## Ge1 Pd3 Si2 Ti3 in P-62m
PBEsol results
ΔHf: -0.84 eV per atom

## O2 Si1 in R32, pressurized to 10 GPa
HSE06 results
calculated minimum direct band gap: 7.411 eV
measured: O2 Si1 (P42/mnm) at ambient pressure: optical gap 8.75 eV (single crystal, 290 K, optical absorption threshold)

## stannite Cu2HgGeS4, -1% equibiaxial strain in (110)
PBEsol results
softest optical mode frequency at q = 0 (negative if unstable): 41.28 cm⁻¹

## VB2 in R-3m
HSE06 results
softest optical mode frequency at q = 0 (negative if unstable): 293.2 cm⁻¹

## Au1 Ba1 Zn2 in R-3m, using the BaPdZn2 cell parameters
TM results
calculated E_gap: 0.00 eV

## Ac1 Rb1 S2 in P6_3/mmc
DD-r2SCANH results
calculated minimum direct band gap: 4.859 eV

## BaCaZn2Ge2 in P-3m1
r2SCAN results
unit-cell edge length a: 4.347 Å
c: 8.936 Å
density ρ: 5.148 g/cm3
average distance from each atom to its closest neighbor: 2.786 Å

## Rh5Cu in P4/mmm, at 8 GPa
PBEsol results
calculated E_gap: 0.00 eV